Calculated properties

MnCu4Al5 (space group P4/mmm), -2.25% biaxial strain in (100), no Poisson relaxation by GAM (remark: doubtful) => density of electronic states g(E) within roughly 0.2 eV on either side of the Fermi level 0.337 states/eV per atom
BiSbSe3 (space group P21/m) by PBEsol+D3(BJ) (remark: doubtful: it includes the strain energy of another functional's geometry) => formation energy from the elements -0.21 eV/atom
TiMoCN (space group P4/mmm) by PBEsol => Debye temperature from elastic wave velocities 727.5 K
NiAu3InBi (space group P3m1) by r2SCAN => D_calc 13.42 g/cm^3, nearest-neighbor distance averaged over all atoms 2.723 angstrom, lattice parameter along the a axis 4.437 angstrom, lattice constant c 7.065 angstrom, ⟨dNN⟩ (Au site, 10-fold coordination) 2.989 angstrom
Hf5S4 (space group I4/m) by r2SCAN => calculated E_gap 0.00 eV
Mg4La4Li3CdIn4 (space group P-43m) by HSE06 (remark: without LO-TO splitting) => highest optical phonon frequency at Γ 267 cm⁻¹
FeGa3 (space group P4_2/mnm), ε_[100] = -1.5%, uniaxial by HSE06 => lattice constant c 6.504 angstrom, D_calc 7.155 g/cm^3, nearest-neighbor distance averaged over all atoms 2.343 angstrom, shortest Fe–X distance (X in the first shell) 2.312 angstrom, longest Fe bond length in the first coordination shell 2.722 angstrom, mean ε_trans 0.456 % [experiment: unstrained FeGa3 (P42/mnm): a = 6.253, c = 6.546 Å (1.5 K, neutron powder diffraction)]
V3AlN2 (space group P6_3/mmc) by r2SCAN => incompressibility 224 GPa
Ba2Mg2Sb3 (space group C2/m), -0.5% uniaxial strain along [001] by PBEsol => E_strain 0.171 meV atom⁻¹, tension-positive uniaxial stress -0.312 GPa
C3H5AuClN (space group P2_1/m), at 0.5 GPa by evGW0@r2SCAN => calculated Eg^dir 6.119 eV
Nb15V (space group Cmmm), under +6.75% shear between [001] and [100] by WC => density of electronic states g(E) within roughly 0.4 eV on either side of the Fermi level 1.385 states/eV per atom
TiSnS2Se2 (space group C2/m), biaxially strained by +1.6% in the (100) plane by r2SCAN => density of electronic states g(E) within roughly 0.2 eV on either side of the Fermi level 0.197 states/eV per atom
GaBr2 (space group C2/m), at 3 GPa by LAK => strong-absorption edge at α = 10 × 10⁴ cm⁻¹ 3.693 eV, R(589 nm) 14.20 %, real part of the complex refractive index at 589 nm 2.209, optical extinction coefficient at a wavelength of 589 nm 0.000, real part of the complex refractive index at 193 nm 2.146, optical extinction coefficient at a wavelength of 193 nm 0.993
Li2BaGeSTeSe2 (space group Cm), lattice fixed to that of Li2BaSiSTeSe2 by HSEsol => calculated E_gap 1.87 eV
C6H3F5O3Se (space group P-1), at 0.5 GPa by DD-r2SCANH => calculated Eg^dir 6.595 eV
Y6WO12 (space group R-3), at 12 GPa by DD-RSH-CAM => calculated Eg^dir 5.457 eV, median of the optical transition energies 11.90 eV
Cd2Cu4S5Se (space group P3m1) by PET-OMat-S (machine-learned potential) => arithmetic mean of the Voigt and Reuss shear moduli 14.27 GPa, Young's modulus (Voigt–Reuss–Hill average) 39.94 GPa, C11 88.12 GPa, C12 58.61 GPa, C13 47.99 GPa, C33 113.1 GPa
PtCoAl (space group P-62m) by PBEsol => Poisson's ratio from the Hill-averaged bulk and shear moduli 0.391, vL (polycrystal) 4.569 km/s, transverse wave speed cT in a polycrystalline solid 1.930 km/s, Debye temperature from elastic wave velocities 275.5 K
Li2MnCl4 (space group I-42m) by PBEsol+SOC => calculated E_gap 2.73 eV
TaNb9 (space group P4/mmm) by GFN1-xTB (tight binding) => average volume per atom 18.8 Å^3/atom
Cu8SnGe (space group P422), uniaxially strained by +1% along [110], zero transverse strain by r2SCAN+SOC => density of electronic states g(E) within roughly 0.2 eV on either side of the Fermi level 0.239 states/eV per atom, E_strain 0.771 meV atom⁻¹, tension-positive uniaxial stress 1.730 GPa
ScPb2TaO6 (space group P21/c) by MACE-MPA-0+D3(BJ) (machine-learned potential) => lowest zone-center optical phonon frequency (negative if imaginary) -27.46 cm⁻¹
W2Co3PtNi2 (space group Pmm2), ε_[001] = +0.75%, uniaxial by N12 => density of electronic states g(E) within roughly 0.2 eV on either side of the Fermi level 0.803 states/eV per atom, E_strain 0.391 meV atom⁻¹, tension-positive uniaxial stress 1.635 GPa
Li2AgAsI6 (space group R-3), at 6 GPa by SevenNet-l3i5 (machine-learned potential) => average volume per atom 27.1 Å^3/atom
C18H15ClF3NO (space group P1) by HSE06+D3(BJ) => calculated Eg^dir 4.582 eV
Li2ThBi2 (space group P-3m1), at 1 GPa by HSE06 => calculated E_gap 0.63 eV
MgNiO2 (space group Pmmm) by HSE06 => formation energy from the elements -2.16 eV/atom
Hf3TaN (space group Pm-3m) by r2SCAN => formation energy from the elements -0.81 eV/atom
Ti6Al3C2N (space group P6_322), biaxially strained by -0.75% in the (0001) plane by PBEsol => density of electronic states g(E) within roughly 0.4 eV on either side of the Fermi level 0.411 states/eV per atom, E_strain 1.821 meV atom⁻¹, average in-plane stress (tensile positive) -2.467 GPa
LiICl2 (space group P63/mmc), at 0.5 GPa by LDA => average volume per atom 24.5 Å^3/atom
YCu2Sn2 (space group P4/nmm), biaxially strained by -2% in the (001) plane by r2SCAN => strain perpendicular to the (001) plane 2.349 %
Na5AuCl4 (space group C2/m) by r2SCAN => formation energy from the elements -1.69 eV/atom